Simulation summary

Task: estimate the r²SCAN shifted to the HSE06 gap result for O4 Sn1 Ti1 [I$\bar{4}$m2].
Answer: index of refraction at 589 nm for light polarized perpendicular to the c-axis 2.15 and n$_c$(589 nm) 2.11

Task: estimate the r²SCAN+rVV10 shifted to the HSE06 gap result for Br1 F4 N1 O2 [Pnma].
Answer: refractive index along the a axis at 589 nm 1.79, real part of the refractive index for E ∥ b at 589 nm 1.90 and n$_c$(589 nm) 1.86

Task: estimate the r²SCAN shifted to the HSE06 gap result for Ba2Ga2SiO7 [P21].
Answer: real part of the refractive index for E ∥ b at 589 nm 1.74, n (λ = 589 nm, E nearly ⊥ ab) 1.74 and 589 nm refractive index along an indicatrix axis inclined at 9° to a 1.76

Q: What does r²SCAN shifted to the HSE06 gap give for CuZn(SeO3)2 [P21/c]?
A: The 589 nm refractive index along an indicatrix axis inclined at 18° to a is 2.03, the real part of the refractive index for E ∥ b at 589 nm is 2.03 and the refractive index (589 nm, 16° from c) is 2.16.

Task: estimate the r²SCAN shifted to the HSE06 gap result for H1 Na2 P1 Zn1 [P2$_1$/m].
Answer: 589 nm refractive index along an indicatrix axis inclined at 43° to a 2.46, refractive index (589 nm, 26° from c) 2.70 and real part of the refractive index for E ∥ b at 589 nm 2.79

Task: estimate the r²SCAN+rVV10 shifted to the HSE06 gap result for C$_{26}$H$_{22}$N$_6$ [P$\bar{1}$].
Answer: refractive index n at 34° from [010] (λ = 589 nm) 1.71, 589 nm refractive index along an indicatrix axis inclined at 40° to a 2.08 and refractive index (589 nm, 15° from c) 2.26

Task: estimate the r²SCAN shifted to the HSE06 gap result for Mg1 O4 W1 [P2/c].
Answer: refractive index (589 nm, 6° from c) 2.05, real part of the refractive index for E ∥ b at 589 nm 2.08 and n (λ = 589 nm, E nearly ⊥ bc) 2.13
In experiments on it, the refractive index is 2.0478 (at 633 nm, middle principal value, prism coupler).

Q: What does r²SCAN+U shifted to the HSE06 gap give for F6 Fe2 Sr1 [C2/m]?
A: The refractive index (589 nm, 3° from c) is 1.48, the real part of the refractive index for E ∥ b at 589 nm is 1.49 and the n (λ = 589 nm, E nearly ⊥ bc) is 1.49.

Q: What does r²SCAN+U shifted to the HSE06 gap give for F2 La2 Ni1 O3 [Cccm]?
A: The refractive index along the a axis at 589 nm is 1.98, the real part of the refractive index for E ∥ b at 589 nm is 1.96 and the n$_c$(589 nm) is 1.99.

Task: estimate the r²SCAN shifted to the HSE06 gap result for Rb2AmO4 [I4/mmm].
Answer: index of refraction at 589 nm for light polarized perpendicular to the c-axis 2.66 and n$_c$(589 nm) 2.21

Q: What does r²SCAN+rVV10 shifted to the HSE06 gap give for PtC$_{10}$N$_2$H$_8$Cl$_2$F$_2$ [P$\bar{1}$]?
A: The 589 nm refractive index along an indicatrix axis inclined at 12° to a is 1.67, the refractive index n at 27° from [010] (λ = 589 nm) is 1.95 and the refractive index (589 nm, 62° from c) is 2.04.

Q: What does r²SCAN shifted to the HSE06 gap give for Cd1 O12 S3 Ti1 [R3c]?
A: The index of refraction at 589 nm for light polarized perpendicular to the c-axis is 1.79 and the n$_c$(589 nm) is 1.81.

Task: estimate the r²SCAN+rVV10 shifted to the HSE06 gap result for Ac2 Cs2 S6 U1 [C2/m].
Answer: n(589 nm, E ⊥ ab) 1.94, refractive index along the a axis at 589 nm 2.07 and real part of the refractive index for E ∥ b at 589 nm 2.07

Task: estimate the r²SCAN shifted to the HSE06 gap + SOC result for Bi1 Ga1 Hf1 O5 [C2/c].
Answer: refractive index (589 nm, 19° from c) 2.25, real part of the refractive index for E ∥ b at 589 nm 2.36 and 589 nm refractive index along an indicatrix axis inclined at 43° to a 2.37

Task: estimate the r²SCAN+rVV10 shifted to the HSE06 gap result for Au1 Cl4 Rb5 [I4/mmm].
Answer: index of refraction at 589 nm for light polarized perpendicular to the c-axis 1.77 and n$_c$(589 nm) 1.73

Q: What does r²SCAN+rVV10 shifted to the HSE06 gap give for La2 Na3 Te6 Tm1 [C2/m]?
A: The n(589 nm, E ⊥ ab) is 2.74, the real part of the refractive index for E ∥ b at 589 nm is 2.99 and the refractive index along the a axis at 589 nm is 2.99.

Q: What does r²SCAN shifted to the HSE06 gap give for TbCmV2O8 [I-4m2]?
A: The index of refraction at 589 nm for light polarized perpendicular to the c-axis is 2.03 and the n$_c$(589 nm) is 2.19.

Q: What does r²SCAN+rVV10 shifted to the HSE06 gap give for NpOBr2 [Cm]?
A: The n(589 nm, E ⊥ ab) is 2.23, the real part of the refractive index for E ∥ b at 589 nm is 2.28 and the refractive index along the a axis at 589 nm is 2.54.

Q: What does r²SCAN shifted to the HSE06 gap give for KVO$_2$(SeO$_4$)·H$_2$O [P2$_1$/c]?
A: The real part of the refractive index for E ∥ b at 589 nm is 1.74, the refractive index along the a axis at 589 nm is 1.78 and the n(589 nm, E ⊥ ab) is 1.95.

Task: estimate the r²SCAN+rVV10 shifted to the HSE06 gap result for BiHgO2Br [P21/m].
Answer: refractive index (589 nm, 50° from c) 2.35, real part of the refractive index for E ∥ b at 589 nm 2.37 and 589 nm refractive index along an indicatrix axis inclined at 39° to a 2.46

Q: What does r²SCAN+rVV10 shifted to the HSE06 gap give for Ge1 S2 Sr1 [C2/m]?
A: The real part of the refractive index for E ∥ b at 589 nm is 0.79, the n (λ = 589 nm, E nearly ⊥ ab) is 2.36 and the 589 nm refractive index along an indicatrix axis inclined at 3° to a is 2.50.

Task: estimate the r²SCAN shifted to the HSE06 gap result for Cu2 F5 Li1 [Cmcm].
Answer: refractive index along the a axis at 589 nm 1.62, real part of the refractive index for E ∥ b at 589 nm 1.44 and n$_c$(589 nm) 1.53

Task: estimate the r²SCAN+U shifted to the HSE06 gap result for Bi4 Mn2 Nb4 O23 Sr4 [C2/m].
Answer: refractive index (589 nm, 29° from c) 2.36, real part of the refractive index for E ∥ b at 589 nm 2.36 and 589 nm refractive index along an indicatrix axis inclined at 29° to a 2.39

Q: What does r²SCAN shifted to the HSE06 gap give for LiYOSe [P4/nmm]?
A: The index of refraction at 589 nm for light polarized perpendicular to the c-axis is 2.37 and the n$_c$(589 nm) is 2.25.